Calculated properties

| compound | space group | system | functional | remark | calculated bandgap [eV] | lab value |
|---|---|---|---|---|---|---|
| Sr3SiO | Imma | -0.5% equibiaxial strain in (100) | PBEsol | doubtful: the gap is so narrow that the bands may be crossed or inverted | 0.05 | Sr3SiO (Pnma): optical gap = 0.84 eV (from a Tauc plot for a direct gap, at room temperature, by diffuse reflectance, on a pressed powder) |
| Sr4CuAg3Zn2 | Cm | -1% equibiaxial strain in (001) | HSE06 | - | 0.00 | - |
| CrIr3 | Pm-3m | +0.75% uniaxial strain along [111] | PBEsol | - | 0.00 | - |
| rutile-type RuO2 | - | [100], [001] shear strain component = +2.25% | LDA (VWN) | - | 0.00 | unstrained RuO2 (P42/mnm): band gap = 0 eV (a metal, no gap) |
| ZnAl2O4 | Cmcm | - | HSE06 | - | 5.47 | - |
| Zr6SiAs2 | P-62m | with the lattice vectors of Zr6SiSb2 | HSE06 | - | 0.00 | - |
| C6H3I2NSe3 | P-1 | uniaxial [010] strain of -1.5% | r2SCAN+D3(BJ)-ATM | - | 0.42 | - |
| K2CeAg2S4 | C2/m | uniaxial [001] strain of -1.5% | HSE06 | - | 1.41 | - |
| SrTi3O7 | P21/m | ε = +2% along [100], all other strain components zero | evGW0@r2SCAN | - | 4.87 | - |
| ScSeCl7 | P1 | with the lattice vectors of AlSeCl7 | GW (G₀W₀@r2SCAN) | - | 5.28 | - |
| SrY2F8 | P4/mmm | - | DD-r2SCANH | - | 12.08 | - |
| FePd3Ni4 | Immm | - | MS-B86bl | - | 0.00 | - |
| TiMo2S6 | Cm | +1% equibiaxial strain in (100) | r2SCAN+D3(BJ) | - | 0.00 | - |
| C12H14Cl2N2O8 | P-1 | at 4.5 GPa | r2SCAN+D3(BJ) | - | 3.67 | - |
| C6H2B2Cl2Se4 | P-1 | at 2 GPa | GW (G₀W₀@r2SCAN) | - | 4.51 | - |
| CaLa3Pt2Si2 | P-1 | - | PBEsol | - | 0.00 | - |
| PbMoF6 | P312 | uniaxial [0001] strain of -3% | LDA | - | 0.00 | - |
| TeSe3O8 | Pm | ε = +2% along [010], all other strain components zero | vdW-DF3-opt2 | - | 3.29 | - |
| Ag2PdF3Br | Amm2 | - | B1WC | - | 1.80 | - |
| Ta8Ru3In | P4/mmm | - | r²SCAN | - | 0.00 | - |
| AlGa | R-3m | - | PBEsol | - | 0.00 | - |
| SiH4 | C2/c | at 2 GPa | evGW@r2SCAN | - | 8.80 | - |
| W2S3 | P21/m | - | HSE06 | - | 0.00 | - |
| Pb3ZnSSe3 | Amm2 | at 2 GPa | evGW0@r2SCAN | - | 0.69 | - |
| Cd3Zn3S2Se4 | P3m1 | - | HSE06 | - | 1.80 | - |
| TiMo2Se6 | P3m1 | [1-100], [11-20] shear strain component = +5.4% | HSE06+D3(BJ) | - | 0.00 | - |
| Y8Pd | P-62m | - | r²SCAN | - | 0.00 | - |
| Ca2NiPdO6 | R-3 | ordering with R-3 symmetry, 0% of pairs unlike | HSE06 | - | 2.30 | - |
| ScSiGeTaO8 | I-4m2 | +2.4% equibiaxial strain in (001) | B3LYP | - | 5.59 | - |
| TiNb2Cd | P42/mmc | - | r²SCAN | - | 0.00 | - |
| BaZrIrAl | F-43m | - | HSE06 | - | 0.34 | - |
| ordered ZnS0.5Se0.5 | Cm | ordering with Cm symmetry, 61% of pairs unlike | HSE06 | - | 2.78 | - |